Computed values

PET-MAD-S 1.6 (machine-learned potential) run on Sc2AlN3 (Pmmn), Ga substituting for Sc (site 2 of 2), 1 in 16 finished: substitution energy = 4.08 eV
PET-OMat-S (machine-learned potential) run on MgSc2Se (#166) finished: volume = 23.2 Å³ per atom
DFT (r2SCAN) run on Hf4ZrS8Te2, sheet finished: ionization potential = 5.35 eV
PET-OMAD-S (machine-learned potential) run on LaCuRhGe2(100) surface (#119), film 6.3 angstroms in thickness finished: surface energy = 1.18 J/m²
DFT-PBEsol run on TaCo3(0001) surface (#194), film 8.2 angstroms in thickness finished: net moment = 0.55 μB per atom
sX-LDA run on Be2Zn3Se5(11-20) surface (#160), film 7.7 angstroms in thickness finished: ionization potential = 6.61 eV
DFT (r2SCAN) run on NbRh5In4(101) surface (#123), film 11.9 angstroms in thickness finished: density of states within about 0.2 eV of the Fermi level = 0.523 states/eV per atom
DFT-PBEsol run on Mn3Pt (Pm-3m), Re substituting for Mn, 1 in 24 (remark: doubtful) finished: lattice constant a = 3.661 Å, mean distance from the doped site to its 12 nearest neighbours = 2.599 Å, change in volume per atom = 5.830 %
HSEsol run on YbNiGa (#62) finished: calculated band gap = 0.00 eV
DFT-PBEsol run on Pb2TeSe (Pmmm) finished: calculated band gap = 0.19 eV [experiment: PbSe0.5Te0.5 (alloy, Fm-3m): band gap = 0.3 eV (300 K, optical gap)]
hybrid DFT (HSE06) run on Ga2PSb(110) surface (#122), film 8.2 angstroms in thickness finished: calculated band gap = 1.50 eV
vdW-DF-C09 run on ZnWO4 (P2/c), Sb substituting for Zn, 1 in 4 finished: calculated widest gap near the Fermi level = 1.397 eV, calculated gap between filled and empty levels = 0.000 eV
hybrid DFT (HSE06) run on Y8Ge5Sn (#82), Sb_Ge defect (site 1 of 2), substitution level 1/10 finished: substitution energy = -0.32 eV
HSE12s run on Rb2CdF2Cl2, (100) film, about 9 Å thick (on the ordered crystal's own axes) finished: electron affinity = 1.75 eV
hybrid DFT (HSE06) run on CsTlCu2Cl4(100) surface (#23), film 11.1 angstroms in thickness finished: surface energy = 0.08 J/m²
DFT (r2SCAN) run on PtSeTe (#12), neutral H_i defect, 36-atom supercell, elemental reference states (remark: doubtful: it includes the strain energy of another functional's geometry) finished: defect formation energy = 0.64 eV
HSE12s run on Ni6Ge2Si (P-62m), (10-10) surface, 16.7 Å film finished: work function = 4.86 eV
mBEEF run on W3MoC2 (P2/m), neutral C vacancy (site 3 of 4), 36-atom cell, from the pure elements (remark: doubtful: it includes the strain energy of another functional's geometry) finished: defect formation energy = 0.67 eV
LMBJ run on Zn3SnSi2O9 (C2) finished: mean electron mass = 0.62 electron masses
HSE12s run on CaPd2Au4(101) surface (#139), film 12.7 angstroms in thickness finished: calculated band gap = 0.00 eV
HISS run on Mo12IrNiAl2 (Pmm2), neutral N interstitial, 32-atom cell finished: density of states within about 0.4 eV of the Fermi level = 0.519 states/eV per atom
MACE-MPA-0 (machine-learned potential) run on TeSeO4 (#20) finished: energy of formation = -1.00 eV per atom
LAK run on D022 vanadium trialuminide (#139) finished: density of states within about 0.4 eV of the Fermi level = 0.244 states/eV per atom
r2SCAN+rVV10+SOC run on Zr5Pt3 (#193), Nb_Zr defect (8-fold site), substitution level 1/20 finished: density of states within about 0.4 eV of the Fermi level = 0.871 states/eV per atom
HSE06+D3(BJ) run on GeS2O8 (#12), N_O defect (site 2 of 3), substitution level 1/24 finished: calculated widest gap near the Fermi level = 2.867 eV, calculated gap between filled and empty levels = 2.867 eV, net spin moment of the cell = 1 μB, largest spin moment on one atom = 0.522 μB
TASK run on CuNbO3 (#148) finished: calculated band gap = 1.32 eV [experiment: CuNbO3 (C2/m): band gap = 2.0 eV (approximate value)]
DFT-PBEsol run on Nb2AsP (#8), Hf_Nb defect (site 3 of 6), with 5.56% hafnium (remark: doubtful: the k-mesh, or the interpolation on it, may be too coarse) finished: density of states within about 0.4 eV of the Fermi level = 0.339 states/eV per atom
SevenNet-l3i5 (machine-learned potential) run on Ca2Bi2SbPO8 (#8) finished: volume = 18.1 Å³ per atom
DFT-PBEsol run on HfSn2PtSe8, Ga_Sn defect (site 2 of 2) in a sheet, substitution level 1/6 finished: substitution energy = 0.43 eV
hybrid DFT (HSE06) run on Mg2SeTe(110) surface (#123), film 17.1 angstroms in thickness finished: ionization potential = 5.60 eV
r2SCAN+D3(BJ)-ATM run on stannite copper zinc tin selenide, Ru_Cu defect, substitution level 1/8 (remark: doubtful: it includes the strain energy of another functional's geometry) finished: substitution energy = 1.97 eV
SevenNet-0 (machine-learned potential) run on MnPd2Au (#123), neutral H_i defect, 32-atom supercell, elemental reference states (remark: doubtful: it relaxed to a cell whose proportions differ from the given one's by over 8%) finished: defect formation energy = 1.14 eV